Calculations on Ag21Al2Sn in Immm with PBEsol yield a density of states within about 0.4 eV of the Fermi level of 0.261 states/eV per atom and an energy of mixing from Ag7Al and Ag7Sn in the Fm-3m structure of -3.348 meV/atom. With r²SCAN, we obtain for a neutral B interstitial in Y3AsS2 in Immm (30-atom cell) a largest shift of a host atom of 0.247 Å. With TM, we obtain for Lu substituting for In in delafossite AgInO2 in R-3m (1 in 7) a calculated widest gap near the Fermi level of 0.633 eV and a calculated gap between filled and empty levels of 0.633 eV. In experiments on undoped AgInO2 (3-layer polytype, R-3m), the band gap is 2.05 eV (powder, diffuse reflectance). With PBEsol+U, we obtain for iron substituting for platinum in a sheet of PtS2 (doped with 25% iron) a work function of 5.7 eV. Calculations on a neutral vacancy on the palladium sublattice (site 2 of 4) in Pd9Cu2Bi in P4/mmm (24 atoms per supercell) with v2-sregTM yield a density of states within about 0.4 eV of the Fermi level of 0.802 states/eV per atom. Calculations on a neutral native boron interstitial in SrZnB2O5 in C2 (relative to the pure elements, supercell of 27 atoms) with PBEsol yield a defect formation energy of 3.0 eV. Calculations on tin substituting for sulfur in 2H-WS2 (1 of 16 replaced) with r²SCAN+D3(BJ) yield a lattice constant a of 3.164 Å, a lattice constant c of 12.93 Å, a mean distance from the doped site to its 3 nearest neighbours of 2.959 Å and a change in volume per atom of 3.941 %. With r²SCAN, we obtain for a neutral Ni vacancy in WPt6Ni in P4/mmm (32-atom cell) a density of states within about 0.4 eV of the Fermi level of 0.748 states/eV per atom, a spin polarisation near the Fermi level of -19.91 % and a largest spin moment on one atom of 1.132 μB. With vdW-DF-cx, we obtain for Ga2GeSe in I-42d a hole mass (harmonic mean over directions) of 0.066 m_e. With HSE06, we obtain for a neutral calcium-on-copper antisite defect in ordered Sr0.5Ca0.5CuP in P-3m1 (24 atoms per supercell) a density of states within about 0.4 eV of the Fermi level of 0.273 states/eV per atom. Calculations on the (110) surface plane of La5AgZn4 in P4/mmm (thickness t = 5.3 Å) with PBEsol (remark: doubtful: the cells may differ in a second way, such as a distortion that only some of them made, so their differences needn't come from the stated change) yield a density of states within about 0.2 eV of the Fermi level of 1.440 states/eV per atom. With LDA, we obtain for the (110) surface plane of B2 ScIr in Pm-3m (thickness t = 11.3 Å) (remark: doubtful: it includes the strain energy of another functional's geometry) a surface energy of 2.3 J/m².